Calculated properties

crystal & symmetry & system & functional & remark & computed VBM–CBM gap [eV] & experimental value \\
\hline
ZrSSe & P2$_{1}$/m & -1.5% equibiaxial strain in (100) & HSE06+D3 & - & 1.10 & ZrSSe (P-3m1): band gap 1.46 eV (single crystal, n-type, approximate) \\
Mg2Si & Fm-3m & +2.4% uniaxial strain along [001], other dimensions held & r2SCANh & - & 0.73 & unstrained Mg2Si (antifluorite, Fm-3m): band gap 0.77 eV (0 K, indirect) \\
aluminum phosphide & P4$_{2}$/mnm & +1.5% biaxial strain in (100), no Poisson relaxation & RS-DDH & - & 2.49 & unstrained AlP (F-43m): band gap 2.45 eV (300 K, indirect) \\
Al$_{2}$GaAsN$_{2}$ & P3m1 & - & r2SCAN & - & 0.00 & - \\
cubic barium zirconate & - & - & HSE06 & - & 4.72 & band gap 5.0 eV (perovskite, powder, optical spectroscopy) \\
Sn$_{4}$SSe$_{2}$Te & Cmmm & - & PBEsol & - & 0.00 & - \\
GaNiHf & I4mm & - & PBEsol+DMFT & - & 0.00 & - \\
magnesium zirconate & R-3 & - & r2SCAN & - & 5.10 & - \\
Bi$_{3}$SbSe$_{6}$ & R3m & - & LDA & - & 0.00 & - \\
TaMo4 & P-1 & - & HSE06 & - & 0.00 & - \\
V$_{10}$TaZr & C2/m & - & MS1 & - & 0.00 & - \\
LaLi$_{3}$P$_{2}$ & P-3m1 & - & r2SCANh & - & 1.23 & - \\
Pb$_{2}$SnSe$_{3}$ & P-3m1 & - & HISS+SOC & - & 0.00 & Pb2SnSe3 (alloy, Fm-3m): band gap 0.1 eV (film, doped, 2 K, infrared Landau-level magneto-spectroscopy) \\
PbBa$_{2}$F$_{6}$ & Immm & - & DD-RSH-CAM & - & 8.85 & - \\
Sn$_{2}$VS$_{3}$Se$_{3}$ & R3 & +2.4% equibiaxial strain in (0001) & HSE06+D3(BJ) & - & 0.00 & - \\
VTaZnO$_{6}$ & P1 & +3% biaxial strain in (001), no Poisson relaxation & v2-sregTM & - & 2.58 & - \\
AlBP2 & Pmn21 & +2.25% uniaxial strain along [100] & HSE06 & - & 1.35 & - \\
Ga2AlSbAs2 & Cm & - & evGW0@r2SCAN & - & 1.67 & - \\
gallium monoxide & Immm & +4.5% biaxial strain in (001), no Poisson relaxation & HSE06 & - & 2.32 & - \\
WC-type NbN & P-6m2 & -1% biaxial strain in the (10-10) plane & HSE06 & - & 0.00 & unstrained NbN (δ, cubic, Fm-3m): band gap 0 eV (a metal, no gap) \\
ZnN$_{2}$F$_{2}$ & C2/m & under 0.5 GPa pressure & HSE06+D3(BJ) & - & 7.34 & - \\
HfZnCu$_{2}$S$_{4}$ & I-42m & +0.8% equibiaxial strain in (001) & HSE12s+SOC & - & 2.51 & - \\
TiW2O8 & P-3m1 & - & HSE06+D3 & - & 3.96 & - \\
spinel Ge$_{2}$SiN$_{4}$ & - & +3% biaxial strain in (111), no Poisson relaxation & HSE06 & - & 2.60 & - \\
Pb$_{4}$CaSe$_{4}$S & I4/m & - & PBEsol & - & 0.89 & - \\
RhIrBaO$_{6}$ & P312 & ε_[0001] = -1%, uniaxial & HSE06 & doubtful & 0.46 & - \\
W4VC5 & P-6m2 & - & r2SCAN+SOC & - & 0.00 & - \\
SnAl$_{2}$Si$_{3}$O$_{11}$ & P1 & - & HSE06+D3(BJ) & - & 4.37 & - \\
Ga$_{2}$Ru & Fddd & +1% equibiaxial strain in (100) & HSE06 & - & 0.47 & unstrained Ga2Ru (Fddd): optical gap 0.85 eV (300 K, direct) \\
Nb$_{4}$SiCN$_{2}$ & Pmm2 & - & HISS & - & 0.00 & - \\
GaCd$_{2}$CuTe$_{4}$ & I-42m & - & PBEsol & - & 0.33 & - \\
Hf2SnN MAX phase & P63/mmc & - & LDA (VWN) & - & 0.00 & - \\